Computed values

crystal, space group, expt., functional, result
Y3As2Te, P-3m1, -, "the Boltzmann equation for a metal (on r2SCAN's electron-phonon coupling, with PBEsol's spin-orbit correction)", "electron MFP at 300 K (r²SCAN, incl. SOC correction if any) 15.3 nm; intrinsic (phonon-limited) resistivity ρe-ph at T = 300 K (r²SCAN plus SOC correction, if any) 19.93 uOhm cm; r2SCAN resistivity of a square wire of width 8 nm at 300 K, including any spin-orbit correction 41.7 uOhm cm; τ_Drude (300 K, r2SCAN, SOC-corrected where applicable) 21.2 fs; ratio of worst-direction to best-direction resistivity in r2SCAN, after any SOC correction 2.98; minimum over directions of the phonon-limited resistivity ρ at 300 K (r2SCAN, with SOC correction if any) 15.52 uOhm cm"
ε-Ni3N, -, -, "phonons alone in r2SCAN, at 300 K", "electron MFP at 300 K (r²SCAN, incl. SOC correction if any) 6.1 nm; intrinsic (phonon-limited) resistivity ρe-ph at T = 300 K (r²SCAN plus SOC correction, if any) 28.67 uOhm cm"
In2SbTe, P4/mmm, -, "the Boltzmann equation for a metal (on r2SCAN's electron-phonon coupling, with PBEsol's spin-orbit correction)", "electron MFP at 300 K (r²SCAN, incl. SOC correction if any) 8.5 nm; intrinsic (phonon-limited) resistivity ρe-ph at T = 300 K (r²SCAN plus SOC correction, if any) 22.42 uOhm cm; r2SCAN resistivity of a square wire of width 8 nm at 300 K, including any spin-orbit correction 30.1 uOhm cm; τ_Drude (300 K, r2SCAN, SOC-corrected where applicable) 6.5 fs; ratio of worst-direction to best-direction resistivity in r2SCAN, after any SOC correction 1.06; minimum over directions of the phonon-limited resistivity ρ at 300 K (r2SCAN, with SOC correction if any) 21.57 uOhm cm"
BaNiIn2, Cmcm, -, "phonons alone in r2SCAN, at 300 K", "electron MFP at 300 K (r²SCAN, incl. SOC correction if any) 6.5 nm; intrinsic (phonon-limited) resistivity ρe-ph at T = 300 K (r²SCAN plus SOC correction, if any) 33.18 uOhm cm"
HfTiCu, P4/nmm, -, "the Boltzmann equation for a metal (on r2SCAN's electron-phonon coupling, with PBEsol's spin-orbit correction)", "electron MFP at 300 K (r²SCAN, incl. SOC correction if any) 5.9 nm; intrinsic (phonon-limited) resistivity ρ at 300 K 38.00 uOhm cm; r2SCAN resistivity of a square wire of width 8 nm at 300 K, including any spin-orbit correction 50.7 uOhm cm; τ_Drude (300 K, r2SCAN, SOC-corrected where applicable) 14.0 fs; ratio of worst-direction to best-direction resistivity in r2SCAN, after any SOC correction 2.30; minimum over directions of the phonon-limited resistivity ρ at 300 K (r2SCAN, with SOC correction if any) 30.85 uOhm cm"
CaGaGe, P63/mmc, -, "phonons alone in r2SCAN, at 300 K", "electron MFP at 300 K (r²SCAN, incl. SOC correction if any) 6.4 nm; intrinsic (phonon-limited) resistivity ρe-ph at T = 300 K (r²SCAN plus SOC correction, if any) 108.60 uOhm cm"
LiCu6, R-3, -, "phonons alone in r2SCAN, at 300 K", "electron MFP at 300 K (r²SCAN, incl. SOC correction if any) 27.5 nm; intrinsic (phonon-limited) resistivity ρe-ph at T = 300 K (r²SCAN plus SOC correction, if any) 3.10 uOhm cm"
Y4GeSe3, I4/mmm, -, "phonons alone in r2SCAN, at 300 K", "electron MFP at 300 K (r²SCAN, incl. SOC correction if any) 8.5 nm; intrinsic (phonon-limited) resistivity ρe-ph at T = 300 K (r²SCAN plus SOC correction, if any) 22.84 uOhm cm"
ZrAs, Fm-3m, "ZrAs (P63/mmc): resistivity = 393 μΩ cm (powder, 300 K, four-lead)", "phonons alone in r2SCAN, at 300 K", "electron MFP at 300 K (r²SCAN, incl. SOC correction if any) 2.7 nm; intrinsic (phonon-limited) resistivity ρ at 300 K 41.07 uOhm cm"
AuSb3, R-3m, -, "the Boltzmann equation for a metal (on r2SCAN's electron-phonon coupling, with PBEsol's spin-orbit correction)", "electron MFP at 300 K (r²SCAN, incl. SOC correction if any) 4.8 nm; intrinsic (phonon-limited) resistivity ρe-ph at T = 300 K (r²SCAN plus SOC correction, if any) 20.72 uOhm cm; r2SCAN resistivity of a square wire of width 8 nm at 300 K, including any spin-orbit correction 32.1 uOhm cm; τ_Drude (300 K, r2SCAN, SOC-corrected where applicable) 3.3 fs; ratio of worst-direction to best-direction resistivity in r2SCAN, after any SOC correction 1.17; minimum over directions of the phonon-limited resistivity ρ at 300 K (r2SCAN, with SOC correction if any) 18.76 uOhm cm"
Na2Sr3Pd, Cmmm, -, "phonons alone in r2SCAN, at 300 K", "electron MFP at 300 K (r²SCAN, incl. SOC correction if any) 18.0 nm; intrinsic (phonon-limited) resistivity ρe-ph at T = 300 K (r²SCAN plus SOC correction, if any) 15.75 uOhm cm"
ScNi4As2, P4_2/mnm, -, "phonons alone in r2SCAN, at 300 K", "electron MFP at 300 K (r²SCAN, incl. SOC correction if any) 5.4 nm; intrinsic (phonon-limited) resistivity ρe-ph at T = 300 K (r²SCAN plus SOC correction, if any) 35.60 uOhm cm"
In3S4, Fd-3m, -, "phonons alone in r2SCAN, at 300 K", "electron MFP at 300 K (r²SCAN, incl. SOC correction if any) 1.8 nm; intrinsic (phonon-limited) resistivity ρe-ph at T = 300 K (r²SCAN plus SOC correction, if any) 145.25 uOhm cm"
Nb5Si3B, P6_3/mcm, -, "phonons alone in r2SCAN, at 300 K", "electron MFP at 300 K (r²SCAN, incl. SOC correction if any) 4.4 nm; intrinsic (phonon-limited) resistivity ρe-ph at T = 300 K (r²SCAN plus SOC correction, if any) 39.88 uOhm cm"
A15 Nb3Te, -, -, "the Boltzmann equation for a metal (on r2SCAN's electron-phonon coupling, with PBEsol's spin-orbit correction)", "electron MFP at 300 K (r²SCAN, incl. SOC correction if any) 4.0 nm; intrinsic (phonon-limited) resistivity ρe-ph at T = 300 K (r²SCAN plus SOC correction, if any) 35.18 uOhm cm; r2SCAN resistivity of a square wire of width 8 nm at 300 K, including any spin-orbit correction 53.9 uOhm cm; τ_Drude(300 K) 6.79 fs; ratio of worst-direction to best-direction resistivity in r2SCAN, after any SOC correction 1.00; minimum over directions of the phonon-limited resistivity ρ at 300 K (r2SCAN, with SOC correction if any) 35.18 uOhm cm"
Mn5Si3-type Zr5Si3, -, -, "phonons alone in r2SCAN, at 300 K", "electron MFP at 300 K (r²SCAN, incl. SOC correction if any) 7.0 nm; intrinsic (phonon-limited) resistivity ρ at 300 K 38.57 uOhm cm"
CuSn2, Fm-3m, -, "the Boltzmann equation for a metal (on r2SCAN's electron-phonon coupling, with PBEsol's spin-orbit correction)", "electron MFP at 300 K (r²SCAN, incl. SOC correction if any) 11.2 nm; intrinsic (phonon-limited) resistivity ρe-ph at T = 300 K (r²SCAN plus SOC correction, if any) 8.23 uOhm cm; r2SCAN resistivity of a square wire of width 8 nm at 300 K, including any spin-orbit correction 15.8 uOhm cm; τ_Drude (300 K, r2SCAN, SOC-corrected where applicable) 8.1 fs; ρ_max/ρ_min over crystal directions 1.00; lowest principal resistivity ρ_min at 300 K (phonon scattering only) 8.23 uOhm cm"
TaPd9Sn2, P4/mmm, -, "the Boltzmann equation for a metal (on r2SCAN's electron-phonon coupling, with PBEsol's spin-orbit correction)", "electron MFP at 300 K (r²SCAN, incl. SOC correction if any) 10.1 nm; intrinsic (phonon-limited) resistivity ρ at 300 K 40.19 uOhm cm; r2SCAN resistivity of a square wire of width 8 nm at 300 K, including any spin-orbit correction 59.5 uOhm cm; τ_Drude (300 K, r2SCAN, SOC-corrected where applicable) 27.5 fs; ratio of worst-direction to best-direction resistivity in r2SCAN, after any SOC correction 3.33; minimum over directions of the phonon-limited resistivity ρ at 300 K (r2SCAN, with SOC correction if any) 30.82 uOhm cm"
Os2NbGa, Fm-3m, -, "the Boltzmann equation for a metal (on r2SCAN's electron-phonon coupling, with PBEsol's spin-orbit correction)", "electron MFP at 300 K (r²SCAN, incl. SOC correction if any) 26.0 nm; intrinsic (phonon-limited) resistivity ρe-ph at T = 300 K (r²SCAN plus SOC correction, if any) 32.96 uOhm cm; r2SCAN resistivity of a square wire of width 8 nm at 300 K, including any spin-orbit correction 131.3 uOhm cm; τ_Drude (300 K, r2SCAN, SOC-corrected where applicable) 50.2 fs; ratio of worst-direction to best-direction resistivity in r2SCAN, after any SOC correction 1.00; minimum over directions of the phonon-limited resistivity ρ at 300 K (r2SCAN, with SOC correction if any) 32.96 uOhm cm"
Hf4N, Pm-3m, -, "the Boltzmann equation for a metal (on r2SCAN's electron-phonon coupling, with PBEsol's spin-orbit correction)", "electron MFP at 300 K (r²SCAN, incl. SOC correction if any) 3.7 nm; intrinsic (phonon-limited) resistivity ρ at 300 K 35.88 uOhm cm; r2SCAN resistivity of a square wire of width 8 nm at 300 K, including any spin-orbit correction 46.6 uOhm cm; τ_Drude (300 K, r2SCAN, SOC-corrected where applicable) 8.8 fs; ratio of worst-direction to best-direction resistivity in r2SCAN, after any SOC correction 1.00; minimum over directions of the phonon-limited resistivity ρ at 300 K (r2SCAN, with SOC correction if any) 35.88 uOhm cm"
MgAg6Sn, P4/mmm, -, "the Boltzmann equation for a metal (on r2SCAN's electron-phonon coupling, with PBEsol's spin-orbit correction)", "electron MFP at 300 K (r²SCAN, incl. SOC correction if any) 13.7 nm; intrinsic (phonon-limited) resistivity ρe-ph at T = 300 K (r²SCAN plus SOC correction, if any) 8.54 uOhm cm; r2SCAN resistivity of a square wire of width 8 nm at 300 K, including any spin-orbit correction 18.3 uOhm cm; τ_Drude(300 K) 11.2 fs; ratio of worst-direction to best-direction resistivity in r2SCAN, after any SOC correction 1.21; minimum over directions of the phonon-limited resistivity ρ at 300 K (r2SCAN, with SOC correction if any) 7.56 uOhm cm"
CuAl2-type Zr2Ni, -, -, "phonons alone in r2SCAN, at 300 K", "electron MFP at 300 K (r²SCAN, incl. SOC correction if any) 2.1 nm; intrinsic (phonon-limited) resistivity ρ at 300 K 86.18 uOhm cm"
alpha-Ti3AlC2, -, -, "phonons alone in r2SCAN, at 300 K", "electron MFP at 300 K (r²SCAN, incl. SOC correction if any) 12.2 nm; intrinsic (phonon-limited) resistivity ρe-ph at T = 300 K (r²SCAN plus SOC correction, if any) 16.91 uOhm cm"
LaGa2Al2, I4/mmm, -, "phonons alone in r2SCAN, at 300 K", "electron MFP at 300 K (r²SCAN, incl. SOC correction if any) 6.7 nm; intrinsic (phonon-limited) resistivity ρe-ph at T = 300 K (r²SCAN plus SOC correction, if any) 20.73 uOhm cm"
Zr2Pd3Cd, P4mm, -, "phonons alone in r2SCAN, at 300 K", "electron MFP at 300 K (r²SCAN, incl. SOC correction if any) 8.1 nm; intrinsic (phonon-limited) resistivity ρe-ph at T = 300 K (r²SCAN plus SOC correction, if any) 28.87 uOhm cm"
Ta5Rh, C2/m, -, "the Boltzmann equation for a metal (on r2SCAN's electron-phonon coupling, with PBEsol's spin-orbit correction)", "electron MFP at 300 K (r²SCAN, incl. SOC correction if any) 8.1 nm; intrinsic (phonon-limited) resistivity ρ at 300 K 14.57 uOhm cm; r2SCAN resistivity of a square wire of width 8 nm at 300 K, including any spin-orbit correction 24.9 uOhm cm; τ_Drude (300 K, r2SCAN, SOC-corrected where applicable) 11.7 fs; ratio of worst-direction to best-direction resistivity in r2SCAN, after any SOC correction 1.59; minimum over directions of the phonon-limited resistivity ρ at 300 K (r2SCAN, with SOC correction if any) 12.60 uOhm cm"
NiAuGe2, P-3m1, -, "the Boltzmann equation for a metal (on r2SCAN's electron-phonon coupling, with PBEsol's spin-orbit correction)", "electron MFP at 300 K (r²SCAN, incl. SOC correction if any) 5.6 nm; intrinsic (phonon-limited) resistivity ρe-ph at T = 300 K (r²SCAN plus SOC correction, if any) 21.23 uOhm cm; r2SCAN resistivity of a square wire of width 8 nm at 300 K, including any spin-orbit correction 27.6 uOhm cm; τ_Drude(300 K) 6.1 fs; ratio of worst-direction to best-direction resistivity in r2SCAN, after any SOC correction 2.22; minimum over directions of the phonon-limited resistivity ρ at 300 K (r2SCAN, with SOC correction if any) 17.34 uOhm cm"
Zn3InO4, I-42m, -, "phonons alone in r2SCAN, at 300 K", "electron MFP at 300 K (r²SCAN, incl. SOC correction if any) 7.2 nm; intrinsic (phonon-limited) resistivity ρ at 300 K 41.31 uOhm cm"
Ta2C, P-31m, -, "the Boltzmann equation for a metal (on r2SCAN's electron-phonon coupling, with PBEsol's spin-orbit correction)", "electron MFP at 300 K (r²SCAN, incl. SOC correction if any) 7.2 nm; intrinsic (phonon-limited) resistivity ρe-ph at T = 300 K (r²SCAN plus SOC correction, if any) 40.29 uOhm cm; r2SCAN resistivity of a square wire of width 8 nm at 300 K, including any spin-orbit correction 53.3 uOhm cm; τ_Drude (300 K, r2SCAN, SOC-corrected where applicable) 16.7 fs; ρ_max/ρ_min over crystal directions 1.46; lowest principal resistivity ρ_min at 300 K (phonon scattering only) 31.84 uOhm cm"
TaW7, P4/mmm, -, "the Boltzmann equation for a metal (on r2SCAN's electron-phonon coupling, with PBEsol's spin-orbit correction)", "electron MFP at 300 K (r²SCAN, incl. SOC correction if any) 25.5 nm; intrinsic (phonon-limited) resistivity ρe-ph at T = 300 K (r²SCAN plus SOC correction, if any) 6.02 uOhm cm; r2SCAN resistivity of a square wire of width 8 nm at 300 K, including any spin-orbit correction 23.1 uOhm cm; τ_Drude (300 K, r2SCAN, SOC-corrected where applicable) 24.0 fs; ρ_max/ρ_min over crystal directions 1.02; lowest principal resistivity ρ_min at 300 K (phonon scattering only) 5.98 uOhm cm"
CaRhSn2, Cmcm, -, "the Boltzmann equation for a metal (on r2SCAN's electron-phonon coupling, with PBEsol's spin-orbit correction)", "electron MFP at 300 K (r²SCAN, incl. SOC correction if any) 9.9 nm; intrinsic (phonon-limited) resistivity ρe-ph at T = 300 K (r²SCAN plus SOC correction, if any) 20.60 uOhm cm; r2SCAN resistivity of a square wire of width 8 nm at 300 K, including any spin-orbit correction 30.1 uOhm cm; τ_Drude(300 K) 14.1 fs; ratio of worst-direction to best-direction resistivity in r2SCAN, after any SOC correction 1.89; minimum over directions of the phonon-limited resistivity ρ at 300 K (r2SCAN, with SOC correction if any) 15.17 uOhm cm"
Sr2Ni5Zn5, Pmmm, -, "phonons alone in r2SCAN, at 300 K", "electron MFP at 300 K (r²SCAN, incl. SOC correction if any) 8.7 nm; intrinsic (phonon-limited) resistivity ρ at 300 K 16.49 uOhm cm"